Calculated properties

When hexagonal SrPt3Ga2 (space group P6/mmm, no. 191) is calculated with MS1, the energy of formation is -0.9 eV/atom.
When cubic Ba3CaAu (space group Pm-3m, no. 221) is calculated with GGA-PBEsol, the Drude plasma energy (mean over directions) is 2.473 eV, the resistivity times mean free path, ρλ (mean over directions) is 33.29 10⁻¹⁶ Ω m², the Poisson's ratio (Hill average) is 0.281, the longitudinal speed of sound in a polycrystal is 2.669 km/s, the transverse speed of sound in a polycrystal is 1.473 km/s and the elastic Debye temperature is 132.2 K.
When tetragonal Mg2CdZnO4 (space group I-42m, no. 121) (+0.8% biaxial strain parallel to (001)) is calculated with PBE0-1/3, the theoretical band gap is 4.4 eV.
We ran r²SCAN on hexagonal TiRhSn (space group P6_3/mmc, no. 194) and found that its energy of formation is -0.6 eV/atom.
When orthorhombic MgHN (space group Ama2, no. 40) is calculated with AM05, the volume is 10 Å³/atom. Experiment gives MgHN (P6/m) a volume of 11.87 Å³/atom (300 K, diffraction).
When orthorhombic Sc2Ni2Ge (space group Immm, no. 71) (+3% (010) biaxial strain, out-of-plane dimension fixed) is calculated with GGA-PBEsol (remark: without LO-TO splitting), the top optical phonon is 255 cm-1.
We ran r²SCAN on monoclinic LiVS3 (space group Cm, no. 8) and found that its theoretical band gap is 1.1 eV.
We ran GGA-PBEsol on PdNiSn4 (space group P4/mmm) and found that its energy of formation is -0.3 eV/atom.
When tetragonal CdAl2SiN4 (space group I-42m, no. 121) (under 10 GPa) is calculated with r²SCAN, the volume is 11 Å³/atom.
We ran r²SCAN on Mg9InAl2 (space group P4/mmm) and found that its density of states within about 0.4 eV of the Fermi level is 0.389 states/eV per atom.
When monoclinic SnWMoS6 (space group Cm, no. 8) is calculated with HISS, the theoretical band gap is 1.1 eV.
We ran r²SCAN on trigonal BaIr2O6 (space group P-31m, no. 162) and found that its volume is 15 Å³/atom.
When Sn2Ge3C (space group Cm) is calculated with r²SCAN, the lattice constant a is 13.09 Å, the lattice constant b is 3.952 Å, the lattice constant c is 5.641 Å, the density is 5.865 g/cm³, the mean distance to the nearest neighbour is 2.235 Å and the β of the conventional cell is 114.9 °.
When scheelite HfGeO4 is calculated with LDA, the theoretical band gap is 4.1 eV.
When rhombohedral Ca2Rh3Zn (space group R-3m, no. 166) is calculated with HSE (remark: doubtful: it includes the strain energy of another functional's geometry), the energy of formation is -0.5 eV/atom.
We ran DD-RSH-CAM on cubic Ag3SO4F (space group P-43m, no. 215) (uniaxial [110] strain of -1%) and found that its theoretical smallest direct gap is 6.041 eV.
We ran r²SCAN on orthorhombic MgCd2SSe2 (space group Immm, no. 71) and found that its volume is 21 Å³/atom.
When B3N2As (space group C222) is calculated with r²SCAN (remark: without LO-TO splitting), the top optical phonon is 1078 cm-1.
When trigonal MnTeF (space group P3m1, no. 156) is calculated with HSE (remark: not the ground state), the net moment is 1.5 μB/atom.
When CrB-type TaB is calculated with r²SCAN, the transverse speed of sound in a polycrystal is 4.011 km/s and the elastic Debye temperature is 588.1 K.
When orthorhombic SbGa2NAs2 (space group Imm2, no. 44) is calculated with LDA (remark: without LO-TO splitting), the top optical phonon is 380 cm-1.
When PtAu3Al8 (space group Pm-3m) is calculated with HSE (remark: doubtful), the density of states within about 0.4 eV of the Fermi level is 0.353 states/eV per atom and the energy of mixing from AuAl2 and PtAl2 in the Fm-3m structure is 2.469 meV/atom.
We ran r²SCAN on Ba3Mg3Sb2AsH3 (space group R3) and found that its mean electronic relative permittivity is 7.582, its long-wavelength refractive index (mean over directions) is 2.753 and its birefringence (extraordinary less ordinary index) is -0.140.
We ran r²SCAN on β-Ga2O3 (space group C2/m) (+1% uniaxial strain along [010]) and found that its longest distance from O to its first shell of neighbours is 2.089 Å and its mean transverse strain is -0.273 %.
When beta-Nb2N is calculated with HSE, the volume is 13 Å³/atom.
We ran HISS on tetragonal Cu2CdSnTe4 (space group I-42m, no. 121) and found that its volume is 30 Å³/atom.
We ran LDA on tetragonal HfZrO4 (space group P-4m2, no. 115) (superlattice period 1 + 1) and found that its highest zone-centre vibration of the computed cell is 671.6 cm⁻¹.
When tetragonal TiSiO4 (space group I-4m2, no. 119) is calculated with r2SCAN+D3(BJ)-ATM (remark: doubtful), the mean electron mass is 1.12 m_e.
When trigonal Zr3CN2 (space group P-3m1, no. 164) is calculated with rSCAN (remark: doubtful: it includes the strain energy of another functional's geometry), the energy of formation is -1.7 eV/atom.
We ran PET-OMat-S (machine-learned potential) on rhombohedral In2Al3P4Sb (space group R3m, no. 160) and found that its elastic constant C44 is 29.63 GPa, its Poisson's ratio (Hill average) is 0.278, its Vickers hardness (empirical estimate) is 4.946 GPa, its longitudinal speed of sound in a polycrystal is 5.344 km/s, its transverse speed of sound in a polycrystal is 2.963 km/s and its elastic Debye temperature is 337.2 K.
When tetragonal La2LuSnN (space group P4/mmm, no. 123) is calculated with r²SCAN, the resistivity times mean free path, ρλ (along c) is 14.60 10⁻¹⁶ Ω m².
When VRh7 (space group Fm-3m) is calculated with WC, the theoretical band gap is 0.0 eV.